Calculated properties

Q: What does HISS give for CoGeNb [#216]?
A: The calculated band gap is 1.8 eV.

Q: What does MS1 give for a (101) slab of Sn2V [#140] (10.3 Å thin film)?
A: The calculated band gap is 0.0 eV.

Task: estimate the HSE06+D3 result for HfS3Se3Zr2 [#8].
Answer: calculated band gap 1.3 eV

Task: estimate the PBE0 result for Cs3RbLi2Sb2 [Pm].
Answer: calculated band gap 2.1 eV

Q: What does hybrid DFT (HSE06) give for the (110) surface of Cu2HfSe3 [C2/m] (7.5 Å film)?
A: The calculated band gap is 2.1 eV.

Q: What does TASK give for a (10-11) slab of hexagonal diamond Si (10.3 Å thick hydrogen-passivated film)?
A: The calculated band gap is 1.3 eV.
In the lab, bulk Si (4-layer polytype, P63/mmc) shows a band gap of 1.2 eV (optical transmission).

Q: What does hybrid DFT (HSE06) give for LaSc2Y2 [#127]?
A: The calculated band gap is 0.0 eV.

Q: What does r2SCAN+D3(BJ)-ATM+SOC give for the (100) surface of BaAu2InBi [I-4m2] (4.7 Å film)?
A: The calculated band gap is 0.0 eV.

Task: estimate the DFT (LDA) result for a (110) slab of BrClPb [#62] (7.8 Å thin film).
Answer: calculated band gap 3.2 eV

Task: estimate the DFT-PBEsol result for B4NbSr [#65].
Answer: calculated band gap 0.0 eV

Task: estimate the hybrid DFT (HSE06) result for a (001) surface slab of InTe4Y5 (~9 Å thick, indexed on the ordered crystal's axes, outermost In replaced by Ga).
Answer: calculated band gap 0.0 eV

Q: What does BEEF-vdW give for LaPtAlSi2 [I4mm]?
A: The calculated band gap is 0.0 eV.

Q: What does hybrid DFT (HSE06) give for a (100) slab of Br5ClCs2Ir [#107] (3.7 Å thin film)?
A: The calculated band gap is 1.2 eV.

Task: estimate the hybrid DFT (HSE06) result for Cs5F4H [#87].
Answer: calculated band gap 4.5 eV

Task: estimate the PBEsol+SOC result for the (110) surface of Fe5PtPdNi3 [P4mm] (3.7 Å film).
Answer: calculated band gap 0.0 eV

Task: estimate the DFT-PBEsol result for a (010) slab of Ag5Cu [#38] (8.4 Å thin film).
Answer: calculated band gap 0.0 eV